DFT results

Compound  Space group  Case  Theory  Remark  Result  lab value
m = 4 monophosphate tungsten bronze W2O4(PO4)  -  -  r²SCAN  with most of the surface rearranged  elongation of the equilibrium crystal shape 1.01; flatness of the equilibrium crystal shape 1.105; largest {hkl} Wulff area fraction 28 %; Wulff-averaged surface energy 1.13 J m⁻²; nanoparticle formation energy (size 5 nm) -2.220 eV atom⁻¹; Wadell sphericity of the Wulff polyhedron 0.95  -
ScMg2Ag  Fm-3m, no. 225  -  r²SCAN  -  surface energy of the most stable facet and termination 0.85 J m⁻²; work function of the most stable termination of the lowest-energy surface 3.37 eV  -
NbB (niobium monoboride)  Fm-3m, no. 225  NM calculation  r²SCAN  -  density 7.03 g/cm3; E_coh per atom 6.99 eV atom⁻¹; electronic DOS g(EF) 0.195 per eV per atom  NbB (orthorhombic, Cmcm): density = 7.6 g/cm³ (calculated from the unit cell)
Zr2FeSi2  C2/m, no. 12  -  r²SCAN  -  rigidity modulus 96 GPa; Young's modulus (Y) 236 GPa  -
Li2SnTeO6  Pnn2, no. 34  -  HSE06  -  computed energy gap 4.25 eV  band gap = 4.0 eV
YAg16Ga7B8S32  I-4, no. 82  -  r2SCANh  -  E_form -0.55 eV atom⁻¹  -
TiVN  P4/nmm, no. 129  -  r2SCAN, at 300 K with vibrations  -  r2SCAN volume at 300 K including vibrational effects 11.08 Å³/atom  -
Er2Ir2Al  Immm, no. 71  -  r²SCAN  -  mean atomic volume 19.6 Å³/atom  -
In31HfTe16S32  P1, no. 1  -  r2SCAN+rVV10  -  density 4.56 g/cm3; E_hull (compound itself excluded from the hull) 69 meV atom⁻¹; E_coh per atom 3.46 eV atom⁻¹  -
LaNi2Si  Cmcm, no. 63  -  r²SCAN  -  rigidity modulus 35 GPa; Young's modulus (Y) 96 GPa  -
CrCd4In7Sn4As16  I-4, no. 82  (100) facet  r2SCAN+rVV10  -  surface energy 0.71 J m⁻²  -
Hf7N8  P-1, no. 2  (1-20) facet  r²SCAN  -  work function 2.22 eV  -
Mg2VO3  P-3m1, no. 164  -  HSE06  -  computed energy gap 3.22 eV  -
chalcopyrite TlCuTe2  -  -  HSE06  -  net magnetization 0.00 μB/atom  -
La3Co4Si4  Immm, no. 71  (114) facet  r²SCAN  -  work function 3.46 eV  -
WSeS (tungsten sulfide selenide)  P-3m1, no. 164  -  r2SCAN+D4  -  energy of exfoliation 20.7 meV/Å^2; depth of the highest occupied state below the vacuum level in an isolated layer 5.64 eV; areal magnetization of an isolated monolayer 0 μB per nm²; computed smallest direct bandgap minus fundamental bandgap of an isolated layer 0.00 eV; computed band gap increase from bulk to freestanding monolayer 0.81 eV  -
Rb2Pb2Te3  Pnma, no. 62  -  r2SCAN+rVV10  -  net magnetization 0.00 μB/atom  -
defect chalcopyrite CdAl2S4  I-4  neutral Cd vacancy, Cd-rich  r²SCAN  -  defect formation energy 4.63 eV  -
L12 TiRh3  -  -  r²SCAN  -  density 10.62 g/cm3; E_coh per atom 5.92 eV atom⁻¹; electronic DOS g(EF) 0.825 per eV per atom  density = 10.51 g/cm³
Zr3Cu3O  Fd-3m, no. 227  (311) facet  r2SCAN+rVV10  -  surface energy 2.05 J m⁻²  -
Ni7PtSi8  P-1  dilute Sn solute  r²SCAN  -  ΔH_sol(Sn) 0.83 eV; solution energy of Sn referenced to its chemical potential at saturation 0.96 eV; volume change per Sn solute atom 8.5 Å³  -
MgCdSn2As4  I-4, no. 82  Ge at the Sn position (Ge_Sn)  the study of a defect (r2SCAN+rVV10, against HSE06's band edges)  -  ΔHf of the defect at EF = E_VBM + Eg/2 in its most favorable growth limit 0.13 eV; mid-gap defect formation energy minimised over sites and allowed chemical potentials 0.12 eV  -
MgInGaO4  Imma, no. 74  ion: Cu, by: interstitial, directions: 1  HSE06 (on a learned potential's structures, which DFT didn't relax again where its forces were small, with any size correction from that potential's own relaxations, and in HSE06's lattice)  -  HSE06 diffusion barrier for interstitial copper along the most favourable path 0.425 eV  -
LiSrBS3  Pnma, no. 62  -  r²SCAN  -  density 2.75 g/cm3; E_hull (compound itself excluded from the hull) -3 meV atom⁻¹; E_coh per atom 4.51 eV atom⁻¹  -
Cu12OsO4(PO4)3  Cm  -  r2SCANh  -  mean atomic volume 11.6 Å³/atom  -
Mg5Au2  Ibam  -  r²SCAN  -  E_form -0.45 eV atom⁻¹  -
Tm13In2  C2/m, no. 12  (10-1) facet  r²SCAN  -  surface energy 1.11 J m⁻²  -
anti-CdI2-type ditantalum carbide  -  (0001) facet  PBEsol  -  work function 4.89 eV  -
Ba3Al2N4  Pnna, no. 52  -  r²SCAN  -  net magnetization 0.00 μB/atom  -
MgSnAsP  I212121, no. 24  Si at the As position (Si_As)  r2SCAN+rVV10, against HSE06's band edges  -  EC − ED 1.55 eV; acceptor charge transition level referenced to the VBM 0.75 eV; ionisation energy of the defect's deepest level with respect to the closer band edge 0.75 eV  -
Sr5Cu2O8  I4/mmm  -  r2SCAN+U  -  elongation of the equilibrium crystal shape 1; flatness of the equilibrium crystal shape 1.278; largest {hkl} Wulff area fraction 54 %; Wulff-averaged surface energy 0.98 J m⁻²; nanoparticle formation energy (size 5 nm) -2.188 eV atom⁻¹; Wadell sphericity of the Wulff polyhedron 0.93  -
Ga2Te5 (digallium pentatelluride)  C2/m, no. 12  -  the study of doping limits (r2SCAN+rVV10, against HSE06's band edges)  -  p-type doping limit above the VBM -0.26 eV; n-type pinning energy below the CBM -0.10 eV  -